When Mo3Zn3B [Fd-3m] is calculated with DFT (r2SCAN), the cell volume per atom is 13 Å3/atom.
We ran DFT (r2SCAN) on tetragonal TcGaSi [I4/mmm, No. 139] and found that its cell volume per atom is 15 Å3/atom.
We ran DFT (r2SCAN) on orthorhombic NaPd3Si2 [Imm2, No. 44] and found that its cell volume per atom is 16 Å3/atom.
When Bi2GeO5 [Cmc21] is calculated with r2SCAN+rVV10, the cell volume per atom is 14 Å3/atom. When it is measured, the volume is 14.46 Å³/atom (diffraction).
When Hg3(AsO4)(BO3) [Pna21] is calculated with DFT (r2SCAN), the cell volume per atom is 14 Å3/atom.
We ran DFT (r2SCAN) on hexagonal Al [P63/mmc, No. 194] and found that its cell volume per atom is 18 Å3/atom. In experiments on Al (Fm-3m), the volume is 16.60 Å³/atom (diffraction).
We ran DFT (PBEsol) on orthorhombic Ba3Au3Zn2 [Cmcm, No. 63] and found that its cell volume per atom is 27 Å3/atom.
We ran DFT (r2SCAN) on zircon-type ThGeO4 and found that its cell volume per atom is 14 Å3/atom. When it is measured, the volume is 14.24 Å³/atom (diffraction).